Calculated properties

1. beta-TeO3: optB88-vdW mean atomic volume 12 Å³ per atom; vs lab value: volume 11.35 Å³/atom (diffraction)
2. Hf1 S1 Se1 (space group P-3m1, #164), m/n superlattice, m = 2, n = 2: HSE06+D3(BJ) theoretical band gap 1.4 eV